Calculated properties

We ran DFT-LDA on a (100) film of HfSi (about 14 Å thick, with Zr for the outermost Hf) and found that its work function Φ is 2.9 eV.

We ran GGA-PBE on ZrCoBi (space group F-43m) and found that its cell volume per atom is 20 Å³ per atom.

We ran revPBE+D3(BJ) on rutile germanium(IV) oxide (space group P4₂/mnm) and found that its calculated Eg is 1.6 eV. Measurements on it find a band gap of 4.68 eV (rutile).

We ran GGA-PBEsol on a neutral interstitial H atom (Hᵢ) in half-Heusler ZrCoSb (space group F4̄3m) (24-atom cell, from the pure elements) and found that its energy of formation is 1.0 eV.

We ran GGA-PBEsol on Cs2TeSe4 (space group C2/m) (remark: doubtful) and found that its ⟨ε∞⟩ is 7.956 and its zero-frequency electronic refractive index (directional average) is 2.821.

When a freestanding sheet of ZrSnS₄ (space group P2/m) (2 layers) is calculated with r2SCAN+D3(BJ), the electron affinity χ is 6.3 eV.

We ran HSEsol on a neutral S vacancy defect (Vac_S) (next to 3 Ga) in InGa₃Se₂S₂ (space group P3m1) (32-atom cell) (remark: doubtful) and found that its calculated maximum bandgap in the neighbourhood of the Fermi energy is 0.715 eV.

We ran GGA-PBE on CoNiTe4 (space group P-3m1) (remark: doubtful) and found that its enthalpy of formation is -0.2 eV per atom.

We ran DFT-LDA on the (11-20) surface of GeSiCSn (space group P3m1) (7.5 Å film) and found that its electron affinity χ is 4.7 eV.

When the CuPt-ordered InAs₀.₅Sb₀.₅ (112̄0) surface (6.7 Å film) is calculated with r²SCAN, the surface energy per unit area is 0.5 J/m².

We ran PBE+D3 on the Ge₂N₂O (010) surface (space group Cmc2₁) (11.6 Å film) and found that its electron affinity χ is 4.7 eV.

When the WC-type tantalum(III) nitride (112̄0) surface (5.9 Å film) is calculated with GGA-PBE, the work function Φ is 4.4 eV. Experiment gives TaN (phase not stated) a work function of 4.3 eV (film, approximate, gate metal).

When Pb₂SeSO₆ (space group Pm) is calculated with WC, the electron effective mass is 0.58 mₑ.

When a neutral In interstitial in In3GaO6 (space group R3) (40-atom cell) is calculated with GGA-PBE, the maximum host-atom displacement is 0.685 Å.

When a sheet of In2SeS (space group P3m1) (3 layers) is calculated with GLLB-SC, the electron effective mass is 0.20 mₑ.

We ran TPSS on neutral antisite Co on the Cu sublattice (Co_Cu) (next to 8 Al and 3 Co) in CoAgCu₂Al₆ (space group P3m1) (30-atom cell, from the pure elements) (remark: doubtful: it includes the strain energy of another functional's geometry) and found that its energy of formation is -0.8 eV.

We ran HSEsol on magnesium metagermanate (MgGeO₃) (space group Cm) and found that its calculated maximum bandgap in the neighbourhood of the Fermi energy is 1.808 eV and its calculated highest occupied to lowest unoccupied eigenvalue gap is 1.808 eV. Experiment gives MgGeO3 (Pbca) an optical gap of 5.68 eV (polycrystal, 295 K, diffuse reflectance).

When the (101̄1) surface plane of titanium(IV) oxide (TiO₂) (space group P6₂22) (3.9 Å film) is calculated with r²SCAN, the calculated Eg is 3.1 eV. As measured, TiO2 (TiO2(B)) has a band gap of 3.0 eV (n-type).

When the (11-20) surface of CdZnSe2 (space group R3m) (8.1 Å film) is calculated with HSE06@PBE, the ionization potential (IP) is 6.3 eV.

When the PbSiGe₂ (112̄0) surface (space group P3m1) (4.1 Å film) is calculated with GGA-PBEsol, the work function Φ is 4.5 eV.

We ran GGA-PBEsol on a neutral Pt vacancy defect (Vac_Pt) (next to 5 Mo and 7 Pt) in WMo₂Pt₆ (space group C2/m) (27-atom cell, from the pure elements) and found that its energy of formation is 2.6 eV.

We ran PET-MAD-S 1.6 (machine-learned potential) on BaAg₂TiSe₄ (space group I222) and found that its enthalpy of formation is -1.2 eV per atom.

We ran MACE-MPA-0 (machine-learned potential) on the (111) surface plane of trilithium arsenide (Li₃As) (space group Pm3̄m) (9.1 Å film) and found that its surface energy per unit area is 0.4 J/m².

We ran HSE06@PBE on a freestanding sheet of 3R-moly disulfide (space group R3m) (3 layers) (remark: doubtful) and found that its electron affinity χ is 4.0 eV. Experiment gives MoS2 (P63/mmc) an electron affinity of 4 eV.